Crystal; Space group; System; Functional; Remark; Total magnetic moment per atom [μ_B/atom]; expt.
tetrataenite (FeNi); -; under biaxial strain of +3% in the (100) plane, other dimensions fixed; PBE; -; 1.62; unstrained Fe0.5Ni0.5 (alloy, Fm-3m): saturation moment per atom = 1.56 μB (single crystal, 300 K, disordered, volume magnetization)
Mn3RuSe8; R-3; -; PBEsol; -; 0.26; -
LiNi; Pm-3m; in the LiAu lattice; WC; -; 0.13; -
GeMnO4; Cmmm; -; LDA; not the ground state; 0.49; -
L12 Ni3Pt; Pm-3m; -; PBE; -; 0.63; "saturation moment per atom = 0.38 μB (Cu3Au type (L1_2), ordered, annealed, ordered; extrapolated to 0 K)"
ReS2Se2Ta; P3m1; -; PBE+D3(BJ); -; 0.04; -
Li2NbO6Os; R-3; -; WC; -; 0.19; -
AsEuFe2P; I4mm; uniaxial [100] strain of -2.4%, laterally clamped; PBE; -; 1.36; -
orthorhombic gadolinium scandium oxide; -; -; PBE+U; -; 1.40; -
Co3Cu3Sn2; Pmm2; +2.4% uniaxial strain along [100], other dimensions held; PBEsol; -; 0.35; -
CrKP2S7; C2; -; LDA; -; 0.27; -
VNbSe4; Cmmm; +2% biaxial strain in the (001) plane, other dimensions held; MS2; -; 0.29; -
CoIrMnSi; F-43m; -; LDA (VWN); -; 1.25; -
MoO8Ti2V; Cmm2; -; PBE; -; 0.25; -
GdGe2V2; I4/mmm; -; PBE; -; 1.41; -
RuNiCu2; P4/mmm; -; revPBE; -; 0.40; -
Ag2MnTiF8; I-4; -; PBE+U; -; 0.42; -
Dy2IrNi; Fm-3m; -; r2SCAN; -; 2.44; -
CsLiCoF4; P4/mmm; -; HSEsol; not the ground state; 0.43; -
GdGe2Ru2; I4/mmm; -; PBEsol; -; 1.42; saturation moment per atom = 1.4 μB (in a saturating field, 2 K, vibrating-sample magnetometry)
ZnCr2O4; Fd-3m; +2.4% biaxial strain in the (001) plane, other dimensions held; PBEsol; not the ground state; 0.86; -
CNV2; P-3m1; -; PBEsol; -; 0.11; -
Cl3FeRb; P63/mmc; -; r2SCAN; -; 0.80; -
MnFeP2S6; C2; -; optB88-vdW; -; 0.80; -
NiAg; Pm-3m; -; PBE; -; 0.12; -
L10 FePt; P4/mmm; -; r2SCAN; -; 1.77; net moment = 1.7 μB/atom
Na3Cr3GeO8; P2/m; -1% uniaxial strain along [010]; PBEsol; -; 0.20; -
B2 FeRh; Pm-3m; -4.5% biaxial strain in the (001) plane; r2SCAN; -; 2.17; "unstrained FeRh (CsCl-type, Pm-3m): saturation moment per atom = 1.85 μB (polycrystal, 52.0 at.% Rh; high-temperature ferromagnetic phase, extrapolated to 0 K, magnetization)"
BrClV; Cm; at a pressure of 0.5 GPa; PBE+D3(BJ); -; 0.00; -
MnS2Zn; Cm; under biaxial strain of +1.5% in the (010) plane; mBJ; -; 0.00; -
AgAl2Mn; P4/mmm; -; LDA; -; 0.47; -
Ca2Mn2N; P4/mmm; under biaxial strain of +1% in the (001) plane; HSE06; -; 0.00; -